DFT results

Crystal  Space group  System  lab value  Method  Result
hexagonal CdS (cadmium sulphide)  P63mc  (10-10) facet, t_film = 7.3 Å  bulk CdS (wurtzite, zincblende): band gap 2.42 eV (300 K, direct)  WC  calculated band gap 1.43 eV
trigonal Ga3AlN3P  P3m1  O atom occupying a N lattice site (next to 1 Al and 3 Ga), sublattice concentration 1/12  -  DFT-PBEsol  lattice constant a 3.331 Å; lattice constant c 10.97 Å; mean distance from the doped site to its 4 nearest neighbours 2.049 Å; change in volume per atom 1.257 %
face-centered cubic silver  -  -  volume 16.87 Å³/atom (diffraction)  r2SCAN+rVV10  volume 17.0 Å³ per atom
RuRhAl2  P4/mmm  (110) surface, 10.5 Å film  -  DFT (LDA)  work function 5.01 eV